First-principles data

Crystal, Symmetry, Case, Theory, Remark, Formation energy per atom [eV atom⁻¹], expt.
K2Na2PBr, P4mm, -, MS2, doubtful: it includes the strain energy of another functional's geometry, -0.81, -
AuInMn3O8, Cm, -, vdW-DF-cx, -, -1.60, -
ordered PtNiGe0.75Sn1.25, Pm, -, GGA-PBE, doubtful: it includes the strain energy of another functional's geometry, -0.28, -
TaReS2Se2, P-6m2, -, PBE+D3(BJ), -, -0.58, -
Sn2S2SeTe, -, sheet, r2SCAN meta-GGA, doubtful: it includes the strain energy of another functional's geometry, -0.32, -
Ga4PAs2Sb, Amm2, -, GGA-PBE, -, -0.28, -
Na2PbClF6, Fm-3m, -, r2SCAN meta-GGA, -, -1.83, -
Eu2HgAl, Fm-3m, -, GGA-PBE, -, -0.40, -
ordered In0.5Al0.25Ga0.25P, P3m1, -, PET-OMAD-S (machine-learned potential), -, -0.31, -
Nb2ZrRe, P2/m, -, GGA-PBEsol, -, -0.07, -
Ta2W3C2N3, P3m1, -, GGA-PBE, doubtful: it includes the strain energy of another functional's geometry, -0.57, -
TiCu, R-3m, -, DFT-LDA, doubtful: it includes the strain energy of another functional's geometry, 0.10, "TiCu (P4/nmm): formation enthalpy = -22.2 kJ/mol (powder, calorimetry)"